Calculations on LiNbO3-type zinc metatitanate (uniaxial strain ∥ [0001]: -4.5%) with r2SCAN+D3(BJ)-ATM yield an E(ε) − E(0) of 14.29 meV per atom and a uniaxial stress σ (positive in tension) of -9.948 GPa. Calculations on BiPbAu (P3m1, no. 156) with RPA@r2SCAN (remark: doubtful: it includes the strain energy of another functional's geometry) yield an enthalpy of formation of 0.0 eV/atom. With HSE06, we obtain for marshite (copper(I) iodide) (pressurized to 0.5 GPa) a calculated bandgap energy of 2.8 eV. Experiment gives CuI (F-43m) at ambient pressure a band gap of 2.95 eV (298 K). With r2SCAN+D4, we obtain for bismuth telluride (Bi2Te3) (R-3c, no. 167) (remark: doubtful) an average ε_∞ of 22.12 and a directionally averaged long-wavelength refractive index of 4.704. When Bi2Te3 (R-3m) is measured, the electronic permittivity is 85 (single crystal, in the basal plane, infrared optics). When Bi2Te3 (phase not stated) is measured, the refractive index is 9.2 (mean over infrared transmission region). Calculations on ordered Mg0.2Zn0.8Te (I-4m2, no. 119) with r2SCAN yield an effective mass of electrons of 0.13 m₀. With r2SCAN+D3(BJ)-ATM, we obtain for fergusonite LaNbO4 (C2/c) (+1% biaxial strain in the (010) plane) an average ε_∞ of 4.392 and a directionally averaged long-wavelength refractive index of 2.096. Measurements on unstrained LaNbO4 (C2/c) find a refractive index of 2.087 (at 589 nm, least principal value). With PBEsol, we obtain for indium monoselenide (InSe) (Pnnm, no. 58) (remark: doubtful: it relaxed to a cell whose proportions differ from the given one's by over 8%; without LO-TO splitting) a highest phonon wavenumber at q = 0 (without LO–TO splitting) of 224 cm^-1. As measured, InSe (γ (3R), R3m) has a highest zone-centre phonon of 225 cm⁻¹ (single crystal, A1 nonpolar mode, Raman scattering). With MS1, we obtain for BaTiWO6 (P312) a mean atomic volume of 15 Å³/atom. Calculations on Ba3STe2 (P-3m1, no. 164) with M08-HX yield a calculated direct band gap of 4.615 eV. With PET-MAD-S 1.6 (machine-learned potential), we obtain for AlLuMgO4 (Imma, no. 74) (uniaxial strain ∥ [010]: +2%) an E(ε) − E(0) of 2.622 meV per atom and a uniaxial stress σ (positive in tension) of 3.668 GPa. With PBEsol, we obtain for Li2Ca2SbBi (P-6m2, no. 187) (remark: without LO-TO splitting) a highest phonon wavenumber at q = 0 (without LO–TO splitting) of 393 cm^-1. With PET-OMat-S (machine-learned potential), we obtain for Cu3Sc3SiGe2 (P-62m, no. 189) a C44 of 90.38 GPa, a VRH Poisson's ratio of 0.234, a longitudinal acoustic velocity (polycrystalline average) of 5.922 km s⁻¹, a S-wave velocity of the polycrystalline material of 3.490 km s⁻¹ and an elastic Debye temperature θ_D of 456.2 K. With PET-OMat-S (machine-learned potential), we obtain for MgCdSe2 (P-4m2) (+1.5% biaxial strain in the (100) plane) an E(ε) − E(0) of 2.863 meV per atom and a mean in-plane normal stress in the tension-positive convention of 1.080 GPa. Calculations on SnTiSr2O6 (C2/m, no. 12) with HSE06 yield a calculated direct band gap of 4.695 eV. Calculations on MnP-type zirconium monotelluride with PET-OMat-S (machine-learned potential) yield a mean atomic volume of 25 Å³/atom. In the lab, ZrTe (Pnma) shows a volume of 24.20 Å³/atom (293 K, diffraction). Calculations on NiRhCoAl (Pmmm, no. 47) with SevenNet-0 (machine-learned potential) yield a G_H of 54.58 GPa, a VRH-averaged elastic modulus E of 147.4 GPa, a VRH Poisson's ratio of 0.350, a longitudinal acoustic velocity (polycrystalline average) of 5.327 km s⁻¹, a S-wave velocity of the polycrystalline material of 2.557 km s⁻¹ and an elastic Debye temperature θ_D of 370.7 K.